First-principles data

Crystal, Space group, expt., Functional, Result
Li2Ba2CeSe5, C2/m, -, r2SCAN+rVV10, avg. Bader charge (Li) 0.87 e; avg. Bader charge (Ba) 1.46 e; avg. Bader charge (Ce) 1.84 e; avg. Bader charge (Se) -1.30 e
RuO2, C2/m, -, r2SCAN, elastic constant C44 80.0 GPa; elastic constant C55 52.5 GPa; elastic constant C66 109 GPa; elastic constant C15 -49.5 GPa; elastic constant C25 -27.0 GPa; elastic constant C35 -6.8 GPa
KAgHfS3, P21/m, -, r2SCAN, shear modulus 18.0 GPa; modulus of elasticity in tension 46.4 GPa; Poisson's ratio ν 0.29; calculated density 4.97 g/cm3; B 32.0 GPa; elastic anisotropy (universal index) 4.3
ZnMnTe2, R3m, "ZnMnTe2 (alloy, F-43m): optical gap = 2.0 eV (UV-vis-NIR absorption edge)", HSE06, theoretical band-gap energy 2.32 eV
CsTlOsCl6, C2, -, r2SCAN+rVV10 shifted to the HSE06 gap, "real part of the refractive index for E ∥ b at 589 nm 0.71; real part of the refractive index for E ∥ a at 589 nm 1.64; RI (λ = 589 nm, ⊥ ab plane) 1.89"
chalcopyrite Ga2AsP, I-42d, -, r2SCAN, electron effective mass m* 0.18 mₑ
LaIrGe2Si, I4mm, -, r2SCAN, ΔEf -0.80 eV/atom
Ca3Pd2Zn2P4, P-3m1, -, HSE06, theoretical band-gap energy 0.00 eV
SrNi3In2, P6/mmm, -, r2SCAN, elastic constant C11 139 GPa; elastic constant C12 47.9 GPa; elastic constant C13 67.3 GPa; elastic constant C33 202 GPa; elastic constant C44 52.2 GPa
La2PdPt3Ge4, P-4m2, -, r2SCAN, ΔEf -1.02 eV/atom
Ca2Ag3AlGe4, P-4m2, -, r2SCAN, real relative permittivity (n² − k²) at 633 nm 3.7; imaginary part of the dielectric constant at a wavelength of 633 nm 16
ZrAu4Ga2, R-3m, -, r2SCAN, D(EF) 0.49 per eV per atom
PdPtCu2, R3m, -, r2SCAN, imaginary part of the interband dielectric function at 3 eV 11; imaginary part of the interband dielectric function at 5 eV 5.2
C4H4O4Br2, C2/c, -, r2SCAN+rVV10 shifted to the HSE06 gap, photon energy at which the direct absorption coefficient reaches 1 μm⁻¹ 5.30 eV; theoretical absorption onset relative to the band gap 0.22 eV; photon energy at which the direct absorption coefficient reaches 10 μm⁻¹ 5.68 eV; direct-transition absorption coefficient α(589 nm) 0.00 per μm; ideal solar cell efficiency for a 0.5 μm thick absorber with direct absorption only 0.0 %
Li2Mn(CO3)(PO4), P21/m, -, r2SCAN+U, "hole eff. mass (b direction) 3.4 mₑ; effective mass of holes normal to the (100) plane 12 mₑ; c-axis hole mass mh,c 25 mₑ"
C4H12Cl4FeN, Pma2, -, r2SCAN+rVV10, N-site Vzz 0.027 ×10²¹ V/m²; EFG asymmetry parameter η at the N site 0.03; unsigned quadrupole coupling constant (QCC) of N 0.013 MHz; frequency of the uppermost N NQR line 0.010 MHz; Fe-site Vzz 0.97 ×10²¹ V/m²; EFG asymmetry parameter η at the Fe site 0.20